Benchmark for MgGd4Ru (F-43m)

### Lattice constant a
| source | value | notes |
|---|---|---|
| PBE+U | 13.92 Å | calculated |
| measured | 13.814 Å | powder X-ray diffraction |